1. dititanium nitride (space group Pmmn, orthorhombic), with the lattice vectors of Mo₂N: DFT-r2SCAN mean nearest-neighbor separation 2.038 Å, average distance from the Ti site to its first coordination shell 2.058 Å
2. Ag₂ZnGeTe₄ (space group I-4, tetragonal), applied [100]–[001] shear of +3.6%: DFT-r2SCAN theoretical band-gap energy 0.4 eV
3. calcium fluoride (space group Fm-3m, cubic), with the lattice vectors of CdF₂: DFT-HSE06 theoretical band-gap energy 9.6 eV [experiment: unstrained CaF2 (Fm-3m): band gap = 11.6 eV]
4. Sc₃PdNi₂ intermetallic (space group P4/mmm, tetragonal): MACE-MPA-0 (machine-learned potential) GH 42.57 GPa, Hill Young's modulus EH 112.8 GPa, elastic stiffness constant C11 168.0 GPa, elastic stiffness constant C12 73.42 GPa, elastic stiffness constant C13 78.56 GPa, elastic stiffness constant C33 167.5 GPa
5. cesium sodium rhodium chloride (CsNa₂RhCl₆) (space group R-3, rhombohedral): DFT-r2SCAN (remark: without LO-TO splitting) highest Γ-point phonon frequency 310 1/cm
6. hafnium aluminum carbide (HfAlC₂) (space group P4/mmm, tetragonal): DFT (LDA) average DOS within approximately ±0.2 eV of the Fermi level 0.599 states/eV per atom, average vF 4.356 10⁵ m/s
7. wurtzite magnesium selenide, [11-20] axis strained uniaxially by -0.75%: DFT-r2SCAN average transverse strain 0.257 %
8. lead magnesium tin telluride (Pb₂MgSnTe₄) (space group R-3m, rhombohedral): DFT (LDA) cell volume per atom 30 Å³ per atom
9. PdAuIn intermetallic (space group Imma, orthorhombic), with the lattice vectors of NiAuIn: DFT-r2SCAN (remark: without LO-TO splitting) highest Γ-point phonon frequency 291 1/cm
10. bismuth selenobromide (space group R3m, rhombohedral): rev-vdW-DF2 ΔEf -0.7 eV per atom
11. tetragonal yttrium niobate: MACE-MPA-0+D3(BJ) (machine-learned potential) ΔEf -3.3 eV per atom
12. TaRuPt₄ intermetallic (space group F-43m, cubic): DFT-r2SCAN K0 255 GPa
13. Cu2ZnSiS4 (space group Pmn21), at 10 GPa: DFT-PBEsol cell volume per atom 16 Å³ per atom [experiment: Cu2ZnSiS4 (Pmn21) at ambient pressure: volume = 18.26 Å³/atom (296 K, diffraction)]
14. NiCuAl₂ intermetallic (space group P-6m2, hexagonal): SOGGA11 (remark: without LO-TO splitting) highest Γ-point phonon frequency 319 1/cm
15. CdSbP (space group I2₁2₁2₁, orthorhombic): DFT-HSE06 theoretical direct band gap 1.444 eV
16. GaBr₂I (space group P6₃/mmc, hexagonal), (11-20) in-plane biaxial strain of -1.5%: WC cell volume per atom 40 Å³ per atom
17. TiFe₄Au intermetallic (space group F-43m, cubic): EAM (force field) lowest optical-branch frequency at the BZ center (negative for an imaginary mode) 113.1 1/cm
18. LiAgAlGaS₄ (space group I-4, tetragonal): PET-OMat-S (machine-learned potential) ΔEf -0.9 eV per atom
19. AgSbF₄ (space group P4/mmm, tetragonal): DFT-PBEsol ΔEf -1.8 eV per atom
20. beta-tin (space group I4₁/amd, tetragonal), [001] axis strained uniaxially by +1%: DFT-r2SCAN lowest optical-branch frequency at the BZ center (negative for an imaginary mode) 49.88 1/cm
21. SrCoO₆Br (space group P312, trigonal): PET-OMat-S (machine-learned potential) (remark: without LO-TO splitting) highest Γ-point phonon frequency 666 1/cm
22. diamond (carbon), applied [001]–[110] shear of +3.38%: AIREBO (force field) (remark: without LO-TO splitting) highest Γ-point phonon frequency 1671 1/cm [experiment: unstrained C (diamond, Fd-3m): highest zone-centre phonon = 1332.3 cm⁻¹ (triply degenerate, only first-order mode, Raman)]
23. ordered In₀.₄Al₀.₆As (space group I-4m2, tetragonal), under 4 GPa pressure: DFT-HSE06 theoretical band-gap energy 2.0 eV
24. PbSnSSe (space group Cm, monoclinic): DFT-PBEsol theoretical band-gap energy 0.6 eV
25. SrPbF4 (space group R-3m), on the lattice of SrCaF4: DFT-HSE06 theoretical direct band gap 6.221 eV
26. orthorhombic cesium lead bromide: DFT-HSE06 theoretical direct band gap 3.876 eV
27. zirconium nitride (Zr₄N₃) (space group Cmmm, orthorhombic): r2SCAN+D3(BJ) cell volume per atom 14 Å³ per atom
28. Pt2SSeTe2 (space group R3m): DFT (LDA) average DOS within approximately ±0.2 eV of the Fermi level 0.672 states/eV per atom
29. Cd₃HgSTe₃ (space group Pm, monoclinic), under 1.5 GPa pressure: PET-OMat-S (machine-learned potential) (remark: without LO-TO splitting) highest Γ-point phonon frequency 241 1/cm
30. ZnZr₆Sn intermetallic (space group P-6m2, hexagonal): DFT-HSE06 theoretical band-gap energy 0.0 eV
31. W₂CoIr₃ intermetallic (space group R-3m, rhombohedral): AM05 (remark: not the ground state) ΔEf 0.2 eV per atom
32. TaMnRu2 (space group P4/mmm): HSE12s cell volume per atom 15 Å³ per atom